Computed values

r2SCAN+rVV10 run on BaSc2Te4 (Pnma) finished: bulk modulus = 48 GPa
r²SCAN run on Mg3TiO2(BO3)2 (P21/m) finished: bulk modulus = 133 GPa
r²SCAN run on Hf5ZrOs4 (P4/mmm) finished: bulk modulus = 179 GPa
r²SCAN run on AuHf8Zr7O32 (P1) finished: bulk modulus = 209 GPa
r²SCAN run on K2Ta5O9 (P4/mmm) finished: bulk modulus = 214 GPa
r²SCAN run on Ni7Pd (Fm-3m) finished: bulk modulus = 194 GPa
r²SCAN run on pentamagnesium digallide (Mg5Ga2) (Ibam) finished: bulk modulus = 50 GPa
r2SCAN+rVV10 run on Ca2SbH (P4/nmm) finished: bulk modulus = 46 GPa
r2SCAN+rVV10 run on Nb3SbTe3 (P63/m) finished: bulk modulus = 71 GPa
GGA-PBEsol run on LaCu5Si3 (Cmcm) finished: bulk modulus = 128 GPa
r2SCAN+U+rVV10 run on Na2FeCl4 (Pbam) finished: bulk modulus = 34 GPa
r²SCAN run on SrPbO2 (C2/c) finished: bulk modulus = 65 GPa
r2SCAN+U run on Lu24Cu7MnO48 (P-1) finished: bulk modulus = 166 GPa
r2SCAN+rVV10 run on InSb2Se4 (R-3m) finished: bulk modulus = 37 GPa
r2SCAN+U run on La3Cu28ZrO48 (Fmm2) finished: bulk modulus = 200 GPa
r2SCAN+rVV10 run on Mg2ZnO3 (Immm) finished: bulk modulus = 178 GPa
r²SCAN run on IrAl2 (Pnma) finished: bulk modulus = 173 GPa
r2SCAN+U run on W2O5 (P2/m) finished: bulk modulus = 213 GPa
r2SCAN+rVV10 run on Ga5P3Te3 (Pc) finished: bulk modulus = 59 GPa
r²SCAN run on LaAg (Pnma) finished: bulk modulus = 53 GPa [lab value: LaAg (Pm-3m): bulk modulus 48.9 GPa (270 K, from measured elastic constants)]
r²SCAN run on Ca3Zn2Ga3 (Cmcm) finished: bulk modulus = 51 GPa
GGA-PBEsol run on Ir7Ga (Fm-3m) finished: bulk modulus = 349 GPa
r²SCAN run on Ba2Pd5Au12 (R-3m) finished: bulk modulus = 117 GPa
r²SCAN run on ZnRuO4 (P21/c) finished: bulk modulus = 149 GPa